Computed values

* Ba4Sr4Ca5 (space group P-1), neutral Sr-on-Ca antisite (next to 4 Ba and 8 Ca), 26-atom cell: DFT-HSE06 density of states within about 0.4 eV of the Fermi level 1.125 states/eV per atom
* CoMn₃ (space group P6₃/mmc), substitutional molybdenum impurity at the manganese site, site fraction 1/18: DFT (LDA) density of states within about 0.4 eV of the Fermi level 1.164 states/eV per atom
* MgZrPdCu (space group F-43m), neutral Pd-on-Mg antisite, 32-atom cell: MS1 density of states within about 0.4 eV of the Fermi level 0.653 states/eV per atom
* Pd₂Nb₅ (space group I4/mmm), neutral carbon interstitial, 35-atom host supercell: DFT-PBEsol density of states within about 0.4 eV of the Fermi level 0.851 states/eV per atom
* Zn₃SrSb₃ (space group R-3), neutral vacancy on the strontium sublattice, 28-atom host supercell: DFT-HSE06 density of states within about 0.4 eV of the Fermi level 0.397 states/eV per atom
* Fe₃Sr₂O₃S₂ (space group Pbam): DFT (LDA) density of states within about 0.4 eV of the Fermi level 0.626 states/eV per atom, spin polarisation near the Fermi level -45.68 %, largest spin moment on one atom 3.141 μB; vs experimental value: ordered moment 3.6 μB (for Fe, 2 K, neutron powder diffraction)
* Ti3VMn4 (space group P4/mmm): optB86b-vdW (remark: doubtful: the average over energy may be far from the value at the Fermi level itself, and can even change the other way) density of states within about 0.4 eV of the Fermi level 1.034 states/eV per atom
* Sr₄Pd₄Au₄As₄Bi₃Sb (space group I4mm): DFT-r2SCAN density of states within about 0.4 eV of the Fermi level 0.411 states/eV per atom, energy of mixing from SrPdAuAsSb and SrPdAuAsBi in the P4/nmm structure -2.733 meV/atom
* rhombohedral elemental antimony, substitutional niobium, site fraction 1/54: r2SCAN-L density of states within about 0.4 eV of the Fermi level 0.277 states/eV per atom
* SnIn₂Mg₉ (space group P4/mmm): DFT-HSE06 density of states within about 0.4 eV of the Fermi level 0.335 states/eV per atom
* Ca6Au5Cu (space group Cmmm), neutral Au vacancy (site 3 of 3), 36-atom cell: DFT-PBEsol density of states within about 0.4 eV of the Fermi level 0.632 states/eV per atom
* La2HfRh4Ge3 (space group P-4m2), neutral Rh vacancy (site 2 of 3), 30-atom cell: DFT-HSE06 density of states within about 0.4 eV of the Fermi level 0.450 states/eV per atom
* V₂MgO₄ (space group R3m): DFT-r2SCAN density of states within about 0.4 eV of the Fermi level 0.384 states/eV per atom, spin polarisation near the Fermi level 99.97 %, largest spin moment on one atom 1.888 μB; vs experimental value: V2MgO4 (tetragonally distorted spinel, I-4m2): ordered moment 0.47 μB (for V, neutron diffraction)
* AlFeMn₂Nb₂ (space group Cmcm): DFT-r2SCAN density of states within about 0.4 eV of the Fermi level 0.838 states/eV per atom, spin polarisation near the Fermi level 4.59 %, shear modulus (Hill average) 90.04 GPa, Young's modulus (Hill average) 222.2 GPa, largest spin moment on one atom 2.134 μB, energy of mixing from Nb2Mn3Al and Nb2Fe3Al in the P63/mmc structure -15.76 meV/atom
* ordered W₀.₇₅Mo₁.₂₅N (space group Pmm2), neutral vacancy on the tungsten sublattice (site 1 of 3), 24-atom host supercell: DFT-r2SCAN density of states within about 0.4 eV of the Fermi level 0.526 states/eV per atom
* Ga₃RuSc₃Ge₂ (space group P31m), substitutional lutetium impurity at the scandium site, site fraction 1/9: DFT-PBEsol density of states within about 0.4 eV of the Fermi level 0.325 states/eV per atom